First-principles data

According to r2SCAN, MoB2O6 (Pmn21) has a theoretical density of 3.28 g/cc, a formation energy with respect to competing phases of 33 meV/atom and an atomization energy per atom of 6.20 eV atom⁻¹. According to r2SCAN, LuMn4C4 (I4/m) has a largest atomic magnetic moment of 1.74 Bohr magnetons, a spontaneous magnetization of 0.00 T, a magnitude of the spin polarization at the Fermi level of 0.00 % and a ferromagnetic stabilization energy relative to the lowest competing magnetic order of -24 meV per magnetic atom. At the r2SCAN level, rhombohedral Ca<sub>3</sub>ScTiO<sub>6</sub> (R-3c) shows a total magnetic moment per atom of 0.00 Bohr magnetons per atom. At the r²SCAN+U level, BeMn8SiB10O24Te2 (P-4) shows a largest atomic magnetic moment of 4.09 Bohr magnetons, a spontaneous magnetization of 0.00 T and a ferromagnetic stabilization energy relative to the lowest competing magnetic order of -20 meV per magnetic atom. At the r2SCAN level, Ba3Si(BF4)4F6 (P1) shows a total magnetic moment per atom of 0.00 Bohr magnetons per atom. At the r2SCAN level, orthorhombic VCu (Cmmm) shows a theoretical density of 7.69 g/cc, a formation energy with respect to competing phases of 21 meV/atom, an atomization energy per atom of 4.26 eV atom⁻¹ and a density of states at the Fermi energy of 0.81 per eV per atom. At the r2SCAN level, NaNi3Al4O12 (Amm2) shows a formation enthalpy of -2.11 eV atom⁻¹. Experimentally, BaO2 (I4/mmm) has a density of 5.43 g/cm³ (tetragonal). At the r2SCAN level, tetragonal BaO2 (I4/mmm) shows a theoretical density of 5.65 g/cc, a formation energy with respect to competing phases of -208 meV/atom and an atomization energy per atom of 4.66 eV atom⁻¹. According to r2SCAN, KNbF6 (Fm-3m) has a total magnetic moment per atom of 0.00 Bohr magnetons per atom. Measurements on FeTe (P4/nmm) find a density of 6.8 g/cm³. According to r2SCAN, hexagonal FeTe (P6<sub>3</sub>/mmc) has a theoretical density of 7.28 g/cc. At the r²SCAN+rVV10 level, Au5SbS4 (P1) shows a theoretical density of 8.80 g/cc, a formation energy with respect to competing phases of 76 meV/atom and an atomization energy per atom of 3.46 eV atom⁻¹. According to HSE06, MnTcO3 (R3c) has a volume per atom of 10.9 Å3/atom. Experiment gives Sr2PdO3 (Immm) a volume of 15.05 Å³/atom (diffraction). According to r²SCAN+rVV10, orthorhombic Sr<sub>2</sub>PdO<sub>3</sub> (Immm) has a volume per atom of 14.9 Å3/atom. Experimentally, CoO (NaCl type) has an ordered moment of 3.8 μB (for Co, low temperature, type 2 structure, moment 11.5 deg from [001], neutron diffraction). According to r²SCAN+U, monoclinic CoO (C2/m) has a largest atomic magnetic moment of 2.58 Bohr magnetons, a spontaneous magnetization of 0.00 T and a ferromagnetic stabilization energy relative to the lowest competing magnetic order of -56 meV per magnetic atom. At the r2SCAN level, tetragonal CoInSn<sub>2</sub> (P4/nmm) shows a formation enthalpy of 0.07 eV atom⁻¹. According to r2SCAN, NiBeSi (Pnma) has a bulk modulus B<sub>0</sub> of 178 GPa.